Q: What does DFT-r2SCAN give for Bi2SnGaZnSb (Imm2)?
A: The theoretical energy gap is 0.00 eV.

Q: What does HISS give for AlScN2 (Cm) (same cell size and shape as ScGaN2)?
A: The theoretical energy gap is 4.37 eV.

Q: What does DFT-HSE06 give for Ir4Nb3TaLa2 (C222)?
A: The theoretical energy gap is 0.00 eV.

Q: What does DFT-HSE06 give for MoWLu2 (P4mm) (same cell size and shape as Sc2WMo)?
A: The theoretical energy gap is 0.00 eV.

Task: estimate the DSH+SOC result for PbO2 (I4/m).
Answer: theoretical energy gap 2.27 eV
When PbO2 (β, P42/mnm) is measured, the optical gap is 1.7 eV.

Task: estimate the revPBE0 result for zincblende GaN (F-43m) (uniaxial [111] strain of +1.5%).
Answer: theoretical energy gap 3.60 eV
Experimentally, unstrained GaN (zincblende, F-43m) has a band gap of 3.23 eV (298 K).

Q: What does r2SCAN0 give for BiSeO (I4/mmm) (+1% uniaxial strain along [001])?
A: The theoretical energy gap is 2.00 eV.

Q: What does DFT-HSE06 give for Ta2AsPO10 (P-4m2)?
A: The theoretical energy gap is 5.19 eV.

Q: What does DSH+SOC give for AlCdCl4 (P-1)?
A: The theoretical energy gap is 5.24 eV.

Q: What does HSEsol give for AlCuYCa (F-43m) (same cell size and shape as CaYCuGa)?
A: The theoretical energy gap is 0.00 eV.

Task: estimate the DFT-r2SCAN result for Al2YN3 (Cmc21) (same cell size and shape as InAl2N3).
Answer: theoretical energy gap 2.99 eV

Task: estimate the r2SCAN50 result for BeCdSe2 (P-4m2) (on the lattice of BeZnSe2).
Answer: theoretical energy gap 5.58 eV

Q: What does B3PW91 give for InCuSSe (I212121) (uniaxial [001] strain of -0.75%)?
A: The theoretical energy gap is 1.30 eV.
Experimentally, unstrained InCuSSe (alloy, I-42d) has a band gap of 1.2 eV.

Task: estimate the DFT-r2SCAN result for Au2MoNb2 (I4/mmm).
Answer: theoretical energy gap 0.00 eV

Q: What does DFT-HSE06 give for Ti3Mg2 (R-3m)?
A: The theoretical energy gap is 0.00 eV.

Task: estimate the DFT-HSE06 result for Cu2Sc2Sr3O5Se2 (I4/mmm).
Answer: theoretical energy gap 2.78 eV
In the lab, it shows a band gap of 2.9 eV.

Q: What does HSE03 give for Al5AgCu4 (P4/mmm)?
A: The theoretical energy gap is 0.00 eV.

Q: What does vdW-DF-cx give for MoW3S2Se6 (Pmm2)?
A: The theoretical energy gap is 0.76 eV.

Q: What does rMGGAC give for SnC (P42/mnm) (remark: doubtful: the run may have ended in a false, metastable or unconverged electronic or spin state)?
A: The theoretical energy gap is 1.58 eV.

Task: estimate the r2SCAN+D3(BJ) result for Zn3Pt2Sr (P6/mmm).
Answer: theoretical energy gap 0.00 eV

Task: estimate the DFT-HSE06 result for Ga3InP2Sb2 (P-4m2).
Answer: theoretical energy gap 0.71 eV

Q: What does r2SCAN+D3(BJ) give for BiSbO4 (Cm)?
A: The theoretical energy gap is 2.87 eV.

Q: What does evGW0@r2SCAN give for ferroelectric LiTaO3 (R3c) (-1.6% biaxial strain in the (10-10) plane)?
A: The theoretical energy gap is 5.94 eV.
Experimentally, unstrained LiTaO3 (R3c) has a band gap of 4.7 eV.

Q: What does DD-RSH-CAM give for TlSbF6 (R-3m) (applied [1-100]–[11-20] shear of +1.5%)?
A: The theoretical energy gap is 8.14 eV.

Task: estimate the WC result for ZnCdYLa (P4mm).
Answer: theoretical energy gap 0.00 eV

Q: What does DFT-HSE06 give for B32 AlLi?
A: The theoretical energy gap is 0.00 eV.
Measurements on it find a band gap of 0 eV (NaTl type, metallic, no gap).

Task: estimate the DFT-HSE06 result for Sc4As3S (Cmmm) ((001) biaxial strain, ε = -1%).
Answer: theoretical energy gap 0.00 eV

Q: What does DD-RSH-CAM give for Ba3As2O8 (R-3m) (same cell size and shape as Ba3Ta2O8)?
A: The theoretical energy gap is 7.85 eV.

Task: estimate the DFT (LDA) result for Al3ScN4 (P3m1).
Answer: theoretical energy gap 2.93 eV

Task: estimate the HSEsol result for PbSb2O6 (C2/m).
Answer: theoretical energy gap 2.45 eV
In experiments on PbSb2O6 (P-31m), the optical gap is 3.54 eV (taking the edge as indirect, at an unstated temperature, by diffuse reflectance, on a powder).

Task: estimate the DFT-HSE06 result for Sr3Ba3As2PBr3 (Cm).
Answer: theoretical energy gap 2.05 eV

Task: estimate the HISS result for PtSn2SSe5 (P3m1) (4 GPa).
Answer: theoretical energy gap 0.51 eV